Calculated properties

| Compound | Symmetry | Case | Functional | Remark | Result | expt. |
|---|---|---|---|---|---|---|
| Br₃Mg₂PbSb | No. 123 | - | RPBE | - | density of states within about 0.2 eV of the Fermi energy 0.121 states/eV per atom | - |
| ordered Na₁.₅Li₀.₅O | No. 224 | - | r²SCAN | - | calculated Eg 3.16 eV | - |
| FeO₆Sr₂Ta | No. 123 | uniaxially strained by +0.8% along [100] | r²SCAN | - | density of states within about 0.2 eV of the Fermi energy 0.140 states/eV per atom; spin polarization ratio near the Fermi energy -66.77 %; largest on-site spin moment 4.008 μ_B; E_strain 0.735 meV per atom; σ_uniaxial (tensile > 0) 2.446 GPa | - |
| As₆Ga₅In | No. 156 | uniaxially strained by -3% along [0001] | GGA-PBEsol | - | softest optical mode frequency at q = 0 (negative if unstable) 31.72 1/cm | - |
| CrN₃Sr₂ | No. 2 | - | GGA-PBEsol | - | calculated minimum direct band gap 0.712 eV | - |
| Cu3Au-type Pt₃Zn | - | with the lattice vectors of MnPt₃ | r²SCAN | - | calculated Eg 0.00 eV | - |
| PtPd2NiSi4 | Pm | -0.75% biaxial strain in the (001) plane | GGA-PBEsol | - | lattice parameter along the a axis 5.392 Å; lattice parameter b 3.450 Å; unit cell dimension c 5.975 Å; density ρ 8.650 g/cm³; average nearest-neighbour interatomic distance 2.371 Å; shortest Si–neighbor distance in the first coordination shell 2.342 Å | - |
| OPtSe | No. 156 | - | LAK | doubtful: it includes the strain energy of another functional's geometry | E_f -0.43 eV/atom | - |
| Al₇Pb | No. 123 | - | PET-OMat-S (machine-learned potential) | - | softest optical mode frequency at q = 0 (negative if unstable) 64.81 1/cm | - |
| ordered Ge₀.₅Sn₀.₅O₂ | No. 65 | - | BLYP | - | calculated Eg 0.00 eV | - |
| Ca2Sb | I4/mmm | on the lattice of La2Sb | r²SCAN | - | bulk modulus 26 GPa | - |
| Bi2RuFeO6 | R3 | -2.4% biaxial strain in the (0001) plane | GGA-PBE | not the ground state | strain component in the direction normal to (0001) 3.781 % | - |
| Al₃O₆Sc | No. 148 | - | DFT-LDA | - | atomic volume 9.5 Å³ per atom | - |
| N₅Ta₃ | No. 44 | - | PET-OMat-S (machine-learned potential) | - | E_f -0.96 eV/atom | N5Ta3 (Cmcm): formation enthalpy = -849.8 kJ/mol (powder, high-temperature oxide melt drop solution calorimetry) |
| N₂SiZn | No. 156 | - | GW (G0W0 from PBE) | - | calculated Eg 1.73 eV | - |
| Si | - | - | GGA-PBE | - | calculated Eg 0.61 eV | band gap = 1.12 eV (diamond cubic, 300 K, absorptance spectroscopy with Tauc analysis) |
| Co₃NiSi₈ | No. 65 | at 4 GPa | GGA-PBE | - | lattice parameter along the a axis 7.550 Å; lattice parameter b 10.66 Å; unit cell dimension c 3.762 Å; density ρ 5.048 g/cm³; average nearest-neighbour interatomic distance 2.297 Å; shortest Ni–neighbor distance in the first coordination shell 2.324 Å | - |
| 4H-CSi | - | P63mc before relaxation | GGA-PBE | - | atomic volume 10.5 Å³ per atom | CSi (R3m): volume = 10.33 Å³/atom (diffraction) |
| InAl2N3 | Cc | -1.5% biaxial strain in the (001) plane | GGA-PBEsol | - | me* 0.24 mₑ | - |
| ordered Ga₀.₅Al₀.₅As | No. 8 | +1% biaxial strain parallel to (001) | GFN1-xTB (tight binding) | - | E_strain 1.385 meV per atom; direction-averaged in-plane stress σip (positive for tension) 0.964 GPa | - |
| Fe₂HgS₄ | No. 227 | - | MACE-MPA-0 (machine-learned potential) | - | bulk modulus 91 GPa | - |
| GeHf₂O₈Si | No. 35 | [001], [100] shear strain component = +3.6% | GGA-PBEsol | - | reciprocal of the direction-averaged inverse hole effective mass 2.047 mₑ; E_strain 4.971 meV per atom; stress in shear 4.208 GPa | - |
| C₆Nb₅Si | No. 157 | - | MACE-MPA-0 (machine-learned potential) | - | elastic tensor component C44 76.41 GPa; isotropic Poisson ratio (VRH) 0.369; longitudinal wave velocity of the polycrystalline aggregate 7.183 km/s; shear sound speed (polycrystalline) 3.275 km/s; θD from elastic constants 470.0 K | - |
| alpha-B₃BiO₆ | - | +2.25% biaxial (100) strain at constant perpendicular cell length | GGA-PBEsol | - | calculated Eg 3.78 eV | unstrained B3BiO6 (C2): band gap = 4.55 eV (single crystal) |
| O₂PbSTi | No. 123 | at 2.5 GPa | PET-OMat-S (machine-learned potential) | without LO-TO splitting | top zone-centre optical mode 388 1/cm | - |
| Ni₂SnSr₂ | No. 15 | - | GGA-PBE | - | largest on-site spin moment 0.000 μ_B | - |
| TiGe | F-43m | - | HSE | - | calculated minimum direct band gap 0.744 eV | - |
| AsGa₃In₂N₄ | No. 1 | - | GGA-PBEsol | - | atomic volume 14.7 Å³ per atom | - |
| FeNiPdPt | No. 10 | uniaxial [100] strain of +4.5%, laterally clamped | GGA-PBE | - | density of states within about 0.2 eV of the Fermi energy 1.163 states/eV per atom; average Fermi velocity 2.794 10⁵ m/s; spin polarization ratio near the Fermi energy -67.51 %; largest on-site spin moment 3.213 μ_B; E_strain 25.43 meV per atom; σ_uniaxial (tensile > 0) 12.14 GPa | - |
| CHfNTi | No. 160 | uniaxially strained by +1.5% along [0001] | GGA-PBEsol | - | density of states within about 0.2 eV of the Fermi energy 0.302 states/eV per atom; average Fermi velocity 6.648 10⁵ m/s; E_strain 3.291 meV per atom; σ_uniaxial (tensile > 0) 6.466 GPa | - |
| HfO2 | P6222 | - | SevenNet-l3i5+D3(BJ) (machine-learned potential) | - | atomic volume 24.8 Å³ per atom | HfO2 (P21/c): volume = 11.53 Å³/atom (diffraction) |
| CdZnSe2 | P3m1 | - | DFT-LDA | - | E_f -0.52 eV/atom | - |